First-principles data

| crystal | symmetry | functional | remark | formation energy [eV atom⁻¹] | measured |
|---|---|---|---|---|---|
| lead zirconium hafnium oxide Pb2ZrHfO6 | Fm-3m | r2SCAN meta-GGA | - | -2.69 | - |
| Na6BiSbO8 | P2 | RPBE | doubtful: it includes the strain energy of another functional's geometry | -1.35 | - |
| BiSbTe2 | P3m1 | r²SCAN+D3(BJ) | doubtful: it includes the strain energy of another functional's geometry | -0.18 | - |
| magnesium silver zinc silicide MgAgZnSi | F-43m | optB88-vdW | doubtful: it includes the strain energy of another functional's geometry | 0.18 | - |
| LiScN2Cl2 | P2_1/c | DFT-LDA | doubtful: it includes the strain energy of another functional's geometry | -1.33 | - |
| In4Ga2As3Sb3 | P3m1 | PET-MAD-S 1.6 (machine-learned potential) | - | -0.25 | - |
| WVSe2Te2 | P3m1 | rev-vdW-DF2 | - | -0.39 | - |
| Cd-Ag-Sn compound CdAg2Sn | Fm-3m | SevenNet-l3i5 (machine-learned potential) | - | 0.01 | - |
| PZT 50/50 (Pb2ZrTiO6) | I4mm | GGA-PBE | doubtful: it includes the strain energy of another functional's geometry | -2.37 | - |
| zinc cadmium tin oxide ZnCdSn2O4 | Amm2 | PBE+D3(BJ) | doubtful: it includes the strain energy of another functional's geometry | -1.10 | - |
| AlH2F | P4/mmm | r2SCAN meta-GGA | - | -1.30 | - |
| Li2Cu4BiAsO8 | P4mm | SevenNet-0 (machine-learned potential) | - | -1.08 | - |
| silver aluminum gallium selenide Ag2AlGaSe4 | I-4 | WC | doubtful: it includes the strain energy of another functional's geometry | -0.49 | - |
| Zn2SnSiO6 | R3 | MACE-MPA-0+D3(BJ) (machine-learned potential) | - | -2.01 | - |
| KAgH2O2 | Pm | GGA-PBEsol | - | -0.91 | - |
| ordered In0.5Ga0.5S | I222 | DFT-LDA | doubtful: it includes the strain energy of another functional's geometry | -0.51 | - |
| lead zinc tin sulfide Pb3ZnSnS5 | I4mm | GGA-PBEsol | - | -0.49 | - |
| Si2N2O | Imm2 | r2SCAN meta-GGA | - | -1.84 | Si2N2O (Cmc21): formation enthalpy = -888 kJ/mol (powder, 298.15 K, Knudsen-cell mass spectrometry) |
| Ga4P2AsSb | P-42m | MACE-MPA-0+D3(BJ) (machine-learned potential) | - | -0.28 | - |
| Si8CGe7 | C2 | AM05 | doubtful: it includes the strain energy of another functional's geometry | 0.09 | - |
| CaTiO2S | P4/mmm | GGA-PBEsol | - | -2.63 | - |
| hafnium molybdenum nitride HfMoN2 | P-3m1 | r2SCAN meta-GGA | - | -1.01 | - |
| Ag-Cu-Al compound Ag3Cu4Al3 | P3m1 | r2SCAN meta-GGA | - | 0.00 | - |
| scandium silver fluoride ScAgF4 | R-3m | GGA-PBE | - | -2.87 | - |